Al4GaN4As (space group I-4m2, #119) by PET-MAD-S 1.6 (machine-learned potential) → bulk modulus 162 GPa
SmMn2Sn2 (space group I4/mmm, #139), lattice fixed to that of SmMn2Ge2 by DFT-PBEsol → magnetic moment 1.88 μB per atom
ZrCo5 (space group F-43m, #216) by DFT-HSE06 → magnetic moment 1.32 μB per atom
Pd4NiAuSn2 (space group Pmmm, #47) by SevenNet-0 (machine-learned potential) → volume 16.4 Å³ per atom
Pt4S3SeTe4 (space group P3m1, #156) by MN12-SX → theoretical band gap 0.00 eV
RbZn4P3 (space group R-3m, #166) by MACE-MPA-0 (machine-learned potential) → bulk modulus 45 GPa
MgLa2CoO6 (space group R-3, #148), uniaxial strain ∥ [0001]: -0.8% by CHGNet 0.3.0 (machine-learned potential) → volume 11.7 Å³ per atom
La4GeP2Se (space group Imma, #74) by DFT-r2SCAN → volume 28.7 Å³ per atom
Al6C3N2 (space group R-3m, #166), uniaxial strain ∥ [1-100]: +0.5% by DFT-PBEsol → volume 11.2 Å³ per atom; vs observed: unstrained Al6C3N2 (R-3m): volume 11.08 Å³/atom (diffraction)
Ga4Al2As3Sb3 (space group P3m1, #156), biaxial ε_∥ = +3%, (0001) plane by DFT-PBEsol → volume 26.9 Å³ per atom
RhSeSO8 (space group Cm, #8), under an applied pressure of 8 GPa by r²SCAN+D3(BJ) → reflectance at 589 nm 13.80 %, refractive index at 589 nm 2.153, extinction coefficient at 589 nm 0.222, refractive index at 193 nm 1.604, extinction coefficient at 193 nm 0.777
FrCrF6 (space group R-3m, #166), ferromagnetic (0001) planes stacked antiferromagnetically by DFT-PBEsol → largest spin moment on one atom 0.968 μB, energy relative to the ferromagnetic start 17.64 meV per Cr atom
Sr2Mo2CP2 (space group C2/m, #12), under biaxial strain of +2% in the (100) plane, other dimensions fixed by DFT-r2SCAN → mean distance to the nearest neighbour 2.360 Å, shortest distance from Sr to its first shell of neighbours 2.874 Å, longest distance from Sr to its first shell of neighbours 2.874 Å
InGa3Al2As2Sb4 (space group P1), P1 order with 36% unlike pairs by DFT-HSE06 → formation energy -0.31 eV per atom
ScSb2 (space group P4/nmm, #129) by DFT-PBEsol → volume 24.0 Å³ per atom
Ag2MnGaSe4 (space group Aem2, #39) by SevenNet-0 (machine-learned potential) → volume 26.0 Å³ per atom